DFT results

According to GFN1-xTB (tight binding), GeSi9 [I-4] has a volume of 22.2 Å³ per atom.

According to DFT (r2SCAN), Ba2Cu3S5 [Cmmm] has a volume of 24.0 Å³ per atom.

According to DFT-PBEsol, CGe2Si2 [R3m] has a volume of 16.7 Å³ per atom.

At the r2SCAN+SOC level, SnSi3CGe3 [R3m] shows a volume of 19.9 Å³ per atom.

At the DFT-PBEsol level, K2Mg2Si2O7 [P-31m] (P = 1.5 GPa) shows a volume of 11.2 Å³ per atom.

At the SOGGA level, GaAlAs2 [R-3m] shows a volume of 18.2 Å³ per atom.

According to PET-OMat-S (machine-learned potential), Rb2ZrBr6 [I4/m] has a volume of 37.6 Å³ per atom.

In experiments on MgO (Fm-3m), the volume is 9.34 Å³/atom (diffraction). According to PET-MAD-S 1.6 (machine-learned potential), B2 magnesium monoxide has a volume of 9.0 Å³ per atom.

At the PET-OMat-S (machine-learned potential) level, HfZr2TaN4 [P2/m] shows a volume of 11.6 Å³ per atom.

According to DFT-PBEsol, Li3TaS4 [P-43m] has a volume of 27.3 Å³ per atom.

At the DFT-PBEsol level, MgZn3Se4 [P-43m] shows a volume of 23.3 Å³ per atom.

At the r2SCAN+D3(BJ) level, RaGa2H6 [R3m] shows a volume of 16.8 Å³ per atom.

According to DFT (r2SCAN), Ti2W3 [R-3m] (+3% biaxial strain in the (0001) plane) has a volume of 16.4 Å³ per atom.

At the DFT-PBEsol level, BaSrY2Se6 [Cm] shows a volume of 31.1 Å³ per atom.

According to PET-OMAD-S (machine-learned potential), LiRhSe2 [R-3m] has a volume of 17.7 Å³ per atom.

According to hybrid DFT (HSE06), CaCdPH [R-3m] has a volume of 19.0 Å³ per atom.

According to DFT (r2SCAN), RaPbSeO6 [P312] has a volume of 16.2 Å³ per atom.

At the DFT (r2SCAN) level, K4H2ClBr [P2/m] (under biaxial strain of +1.5% in the (001) plane) shows a volume of 29.0 Å³ per atom.

According to PET-MAD-S 1.6 (machine-learned potential), BaPt3P [P4mm] has a volume of 19.4 Å³ per atom.

Experiment gives unstrained Y2AlSi2 (Immm) a volume of 20.17 Å³/atom (diffraction). According to PET-OMAD-S (machine-learned potential), Y2AlSi2 [Immm] (under biaxial strain of +1% in the (001) plane) has a volume of 20.1 Å³ per atom.

At the r2SCAN+rVV10 level, Zr2Sn2PtS10 [P-3m1] shows a volume of 22.0 Å³ per atom.

At the BEEF-vdW level, Ti4Cd3Hg [I4/mmm] shows a volume of 19.4 Å³ per atom.

According to r2SCAN+rVV10, Mg2Zn3STe4 [R3m] has a volume of 28.3 Å³ per atom.

At the optB88-vdW level, SrPtAl2Si [I4mm] shows a volume of 19.9 Å³ per atom.